Computed values

TaRu2RhAl2 (space group P4mm), neutral Rh-on-Ru antisite (site 2 of 4), 48-atom cell by BEEF-vdW → density of states N(E) averaged over approximately E_F ± 0.4 eV 0.576 states/eV per atom
Fe4Ni5(100) surface (space group No. 139), d_slab = 11.3 Å by HISS (remark: doubtful: it includes the strain energy of another functional's geometry) → surface energy γ 1.63 J/m2
BaPt2Zn2 (space group No. 139) by DFT-HSE06 (remark: doubtful: it includes the strain energy of another functional's geometry) → formation energy per atom -0.71 eV per atom
SbTe (space group P-3m1), Mn substituting for Sb (site 1 of 3), 1 in 18 by vdW-DF2 (remark: doubtful: it includes the strain energy of another functional's geometry) → substitution energy E_sub 0.25 eV
Mg2HfO4(110) surface (space group No. 12), d_slab = 12.6 Å by DFT (LDA) → calculated minimum direct band gap 3.101 eV
RuAsSe(001) surface (space group No. 14), d_slab = 8.5 Å by DFT-r2SCAN → calculated electronic band gap 0.00 eV
Fe4Co8InGa3 (space group No. 221) by PET-OMat-S (machine-learned potential) → cell volume per atom 12.1 A^3/atom
WAlSe4 (space group No. 12) by DFT-HSE06 → calculated electronic band gap 0.00 eV
SmRh3C (space group No. 166), Hf on the Sm site (Hf_Sm), 1 out of 7 by DFT-PBEsol → substitution energy E_sub -1.21 eV
CoNi2Al2, (10-11)-cut slab, film thickness ~9 Å, plane indexed on the ordered lattice, Si replacing the outermost Al atoms by DFT-r2SCAN → density of states N(E) averaged over approximately E_F ± 0.2 eV 0.672 states/eV per atom, electron spin polarization in an energy window around E_F -32.82 %, max. atomic spin moment m_s 0.974 μ_B
ZnTe (space group No. 186) by DFT-PBEsol → cell volume per atom 27.7 A^3/atom [measured: ZnTe (F-43m): volume 28.08 Å³/atom (diffraction)]
HfTi2N (space group Cmmm), Si substituting for Ti, 1 in 18 by SevenNet-0 (machine-learned potential) → substitution energy E_sub 0.12 eV
SrPd2Al (space group Pmmn), (010) surface, 13.7 Å film by vdW-DF (remark: doubtful: it includes the strain energy of another functional's geometry) → surface energy γ 1.03 J/m2
β-MgMoO4, Cr on the Mg site (Cr_Mg) (site 1 of 2), 1 out of 4 by DFT-HSE06 → calculated gap between the highest occupied and lowest unoccupied levels 1.956 eV, total spin moment m_s of the cell 4 μ_B, max. atomic spin moment m_s 3.299 μ_B
CaLaNi4Ge2 (space group No. 187), neutral antisite Ca on the La sublattice (Ca_La), supercell size: 32 atoms by DFT-r2SCAN → average displacement of first-nearest-neighbor atoms away from the defect site -0.011 angstrom, maximum displacement of a host atom from its unrelaxed position 0.070 angstrom
Ba2Ti2PN3 (space group No. 74) by DFT-r2SCAN → formation energy per atom -1.39 eV per atom
MgBiS2Br, (100)-cut slab, ~13 Å thick, indexed on the ordered crystal's axes by DFT-r2SCAN → E_vac − E_CBM 3.85 eV
HfCoAl2 (space group No. 123), neutral interstitial B atom (B_i), 32-atom supercell, elemental reference states by DFT-HSE06 (remark: doubtful: it includes the strain energy of another functional's geometry) → energy of formation 0.58 eV
Y3PdIn2Al3(10-10) surface (space group No. 189), d_slab = 18.5 Å by r2SCAN+SOC → vacuum work function 3.55 eV
NaCdPS4 (space group No. 82) by MACE-MPA-0 (machine-learned potential) → formation energy per atom -0.59 eV per atom
FeCu4S4 (space group I-42m), neutral Fe vacancy, 36-atom cell, from the pure elements by DFT-PBEsol → energy of formation 0.87 eV
BaCaCo5Ge4 (space group Cm) by GAM → density of states N(E) averaged over approximately E_F ± 0.4 eV 0.828 states/eV per atom, electron spin polarization in an energy window around E_F -31.18 %, max. atomic spin moment m_s 1.297 μ_B
ScAg2In4 (space group No. 123) by DFT (LDA) → density of states N(E) averaged over approximately E_F ± 0.4 eV 0.378 states/eV per atom
NiWO4 (space group No. 13), Sb on the W site (Sb_W), x_Sb = 12.5% by DFT-r2SCAN (remark: not the ground state) → calculated largest spacing between adjacent energy levels near the Fermi level 1.529 eV, calculated gap between the highest occupied and lowest unoccupied levels 0.000 eV [measured: undoped NiWO4 (wolframite, P2/c): band gap 2.97 eV]
La3ZnIn2(10-10) surface (space group No. 164), d_slab = 14.1 Å by DFT-PBEsol → vacuum work function 3.13 eV
Ti2As (space group No. 157), Ta on the Ti site (Ta_Ti) (11-fold site), 1 out of 18 by PET-MAD-S 1.6 (machine-learned potential) → substitution energy E_sub 0.78 eV
CrMo2Au12 (space group I4/m) by DFT-PBEsol → cell volume per atom 16.6 A^3/atom
Si6C5Ge (space group No. 6), neutral C-site vacancy (V_C) (site 4 of 5), 24-atom supercell, elemental reference states by DFT (LDA) (remark: doubtful: it includes the strain energy of another functional's geometry) → energy of formation 2.91 eV
Mg4MnSTe4 (space group No. 82) by DFT-PBEsol → cell volume per atom 30.2 A^3/atom
Nb2V3Mo2(10-11) surface (space group No. 166), d_slab = 7.5 Å by PBEsol+DMFT → largest long-lived d-shell local moment in the paramagnetic state 0.454 μ_B, maximum instantaneous local moment of a d shell 1.974 μ_B, quasiparticle mass enhancement 1.296
Au7AgIn2Sn2 (space group No. 12), Sb on the Sn site (Sb_Sn), 1 out of 4 by DFT-HSE06 (remark: doubtful) → substitution energy E_sub 0.00 eV
Ge2STe (space group No. 26), nanosheet, 1-layer by r2SCAN+rVV10 (remark: doubtful) → effective mass of electrons 0.64 m_e